Computed values

| crystal | space group | system | functional | remark | result | experimental value |
|---|---|---|---|---|---|---|
| monoclinic Cu<sub>2</sub>ZnSnS<sub>4</sub> | C2, monoclinic | - | PET-MAD-S 1.6 (machine-learned potential) | - | volume 19.9 Å³ per atom | Cu2ZnSnS4 (I-4): volume 20.02 Å³/atom (293 K, diffraction) |
| EuPdGe3 | I4mm | - | HSE06 | doubtful | density of states within about 0.2 eV of the Fermi level 0.304 states/eV per atom; spin polarisation near the Fermi level -1.98 % | - |
| Pd3PtP2Te6 | P-3m1 | - | r²SCAN+D3(BJ)-ATM | - | energy of formation -0.23 eV per atom | - |
| orthorhombic BaCu<sub>2</sub>S<sub>2</sub> | Pnma, orthorhombic | - | HSE06 | - | energy of formation -1.15 eV per atom | - |
| tetragonal YScAgCu | P4mm, tetragonal | (110) surface plane, 9.5 Å thick | vdW-DF-cx | - | work function 2.77 eV | - |
| Ca<sub>3</sub>Mg<sub>2</sub>Al<sub>7</sub> | - | (100) slab, thickness: approx. 14 Å, indexing: ordered cell, substitution: Cd for outermost Al | r2SCAN | doubtful: a label or description may not fit the structure that was computed | density of states within about 0.2 eV of the Fermi level 0.442 states/eV per atom | - |
| HfZr7N8 | P-6m2 | - | AM05 | - | density of states within about 0.4 eV of the Fermi level 0.273 states/eV per atom | - |
| tetragonal NbAlC | P4/nmm, tetragonal | neutral C monovacancy (VC), 48-atom host supercell, chemical potentials taken from the elemental phases | PBEsol | doubtful | defect formation energy 0.25 eV | - |
| orthorhombic Sc<sub>2</sub>RhGa<sub>8</sub> | Cmmm, orthorhombic | neutral Ga monovacancy (VGa) (site 3 of 3), 33-atom host supercell, chemical potentials taken from the elemental phases | SevenNet-l3i5 (machine-learned potential) | - | defect formation energy 1.21 eV | - |
| In<sub>4</sub>AlGa<sub>3</sub>S<sub>6</sub>Se<sub>2</sub> | - | two-dimensional crystal | PBEsol+D3 | doubtful: it includes the strain energy of another functional's geometry | energy of mixing from In2Ga2S3Se and In2Al2S3Se as such sheets -2.348 meV/atom | - |
| tetragonal CaMgAu<sub>2</sub> | P4/mmm, tetragonal | (110) surface plane, 7.2 Å thick | r2SCAN | doubtful | density of states within about 0.2 eV of the Fermi level 0.556 states/eV per atom | - |
| monoclinic La<sub>4</sub>RhO<sub>7</sub> | C2/m, monoclinic | neutral O monovacancy (VO) (site 3 of 4), 36-atom host supercell, chemical potentials taken from the elemental phases | r²SCAN+D3(BJ)-ATM | doubtful: it includes the strain energy of another functional's geometry | defect formation energy 3.19 eV | - |
| triclinic ordered Sn<sub>0.4</sub>Ge<sub>0.2</sub>Si<sub>0.4</sub> | P-1, triclinic | In atom occupying a Ge lattice site (InGe), substituted fraction x = 1/6 | r2SCAN | - | lattice constant a 4.171 Å; lattice constant b 6.015 Å; lattice constant c 11.11 Å; mean distance from the doped site to its 4 nearest neighbours 2.677 Å; change in volume per atom 1.326 % | - |
| cubic In<sub>3</sub>Se<sub>4</sub> | P-43m, cubic | - | PBEsol | - | Poisson's ratio (Hill average) 0.419 | - |
| Ir3Ni | I4/mmm | (100) surface, 3.7 Å film | MACE-MPA-0 (machine-learned potential) | - | surface energy 2.40 J/m² | - |
| orthorhombic Nb<sub>8</sub>Fe | Fmmm, orthorhombic | (010) surface plane, 4.8 Å thick | MACE-MPA-0 (machine-learned potential) | - | surface energy 2.27 J/m² | - |
| tetragonal Zr<sub>3</sub>Al<sub>2</sub> | P4<sub>2</sub>/mnm, tetragonal | (100) surface plane, 7.6 Å thick | r2SCAN | - | mean distance to the nearest neighbour 2.789 Å; distance between the film's outermost nuclei 6.502 Å; shortest distance between two atoms 2.658 Å | - |
| rhombohedral MgPt<sub>3</sub>Ga<sub>3</sub> | R-3, rhombohedral | (10-11) surface plane, 11.0 Å thick | r2SCAN | - | calculated band gap 0.00 eV | - |
| Zr8ZnCd3O2 | P1 | - | vdW-DF-cx | doubtful: it includes the strain energy of another functional's geometry | energy of formation -0.92 eV per atom | - |
| tetragonal Sc<sub>2</sub>Ti<sub>2</sub>BiSb | I4mm, tetragonal | neutral Sb monovacancy (VSb), 30-atom host supercell, chemical potentials taken from the elemental phases | r2SCAN | - | defect formation energy 4.54 eV | - |
| monoclinic CuAg<sub>3</sub>Br<sub>2</sub>Cl<sub>6</sub> | Cm, monoclinic | - | PBEsol+DMFT | - | largest lasting moment of a d shell in the paramagnet 0.000 μB; largest instantaneous moment of a d shell 0.115 μB; mass enhancement of the quasiparticles 1.000 | - |
| tetragonal Au<sub>3</sub>Mg<sub>2</sub>Cu<sub>2</sub> | I4mm, tetragonal | - | HSE06 | - | density of states within about 0.4 eV of the Fermi level 0.263 states/eV per atom | - |
| tetragonal Ca<sub>2</sub>ScRh<sub>7</sub>P<sub>3</sub> | I-4m2, tetragonal | neutral P monovacancy (VP) (4-fold site), 26-atom host supercell, chemical potentials taken from the elemental phases | PET-OMat-S (machine-learned potential) | - | defect formation energy 3.13 eV | - |
| HfSnS4 | P21/m | sheet, 1 layer | r²SCAN+D3(BJ) | - | calculated smallest direct gap 2.024 eV | - |